Simulation summary

V2Sr2O7 in No. 12 by HISS+SOC -> calculated bandgap 5.73 eV [measured: V2Sr2O7 (P-1): band gap = 2.97 eV (powder, UV-visible absorption edge)]
Mn2PbO6 in No. 162 by r2SCAN (remark: not the ground state) -> G_VRH 89.96 GPa, E_VRH 232.4 GPa, single-crystal elastic constant C11 342.6 GPa, single-crystal elastic constant C12 133.6 GPa, single-crystal elastic constant C13 125.3 GPa, single-crystal elastic constant C33 245.7 GPa
Ga2Pd6Sc (010) surface in No. 12, film 6.7 angstroms in thickness by r2SCAN -> average nearest-neighbor distance 2.534 angstrom, slab thickness d between the centres of the outermost atoms 4.747 angstrom, minimum distance between any two atoms 2.445 angstrom
MnSb2 in Pa-3 by vdW-DF-cx -> calculated bandgap 0.00 eV
Co2MnGe in No. 225 by PBEsol+DMFT -> max. long-lived d moment (PM state) 3.371 μB, maximum equal-time d-shell moment 3.555 μB
trigonal Se in No. 152, Ge_Se defect, with 11.1% germanium by HSE06 -> calculated maximum bandgap in the neighbourhood of the Fermi energy 0.426 eV, calculated occupied-unoccupied gap 0.000 eV [measured: undoped Se (P3121): band gap = 1.86 eV]
CuNi2Co in No. 166 by PBEsol (remark: without LO-TO splitting) -> top zone-centre optical mode 298 1/cm
9R-RuBaO3 in No. 166, As_Ru defect (site 2 of 2), 1 out of 6 by PBEsol -> average DOS within approximately ±0.4 eV of the Fermi level 0.540 states/eV per atom